First-principles data

r²SCAN run on LaAu2Si2 in I4/mmm, Sb substituting for Si, under -1% of biaxial strain in the (001) plane, 1 in 10 (remark: doubtful: it includes the strain energy of another functional's geometry) finished: substitutional energy = 0.5 eV
LDA run on monoclinic KS2Sb in C2/c finished: theoretical minimum direct band gap = 1.526 eV [observed: band gap = 1.67 eV (polycrystal, 300 K, database entry flagged as not calculated)]
PBEsol run on orthorhombic AsPRu in Pmn21 finished: formation energy = -0.5 eV/atom
PBEsol run on tetragonal AlO4P in I-4, (100) facet, 5.1 Å film finished: mean nearest-neighbour distance = 1.577 Å, z_max − z_min of the slab's atomic positions = 2.353 Å, minimum distance between any two atoms = 1.534 Å
PBE run on BiSbSe3, Zr substituting for Bi in a sheet, 1 in 7 (remark: doubtful) finished: work function φ = 4.2 eV
r²SCAN+D3(BJ) run on rhombohedral Bi2S3 in R-3m, Sb_S center (3-fold site), 8.33% Sb finished: theoretical widest gap in the density of states around EF = 0.536 eV, theoretical energy of the lowest unoccupied state relative to the highest occupied state = 0.000 eV [observed: undoped Bi2S3 (Pnma): band gap = 1.28 eV]
PBEsol run on TiMoN2 in P-3m1, (10-10) surface, 5.0 Å film finished: DOS within ~0.2 eV of EF = 0.524 states/eV per atom
SevenNet-l3i5 (machine-learned potential) run on monoclinic NiPt5Si8V2 in Pm finished: B0 = 179 GPa